With PET-OMAD-S (machine-learned potential), we obtain for Ba2Si3O8 (P21) (-1.5% biaxial strain in the (001) plane) a volume of 15.3 A^3/atom. Measurements on unstrained Ba2Si3O8 (P21) find a volume of 15.67 Å³/atom (diffraction). Calculations on B20 AlPt (P213) with DFT (PBEsol) yield a volume of 14.4 A^3/atom. With DFT (PBEsol), we obtain for PtP (R-3m) a volume of 16.2 A^3/atom. With DFT (PBEsol), we obtain for Li2In2Te3S (C2) a volume of 29.6 A^3/atom.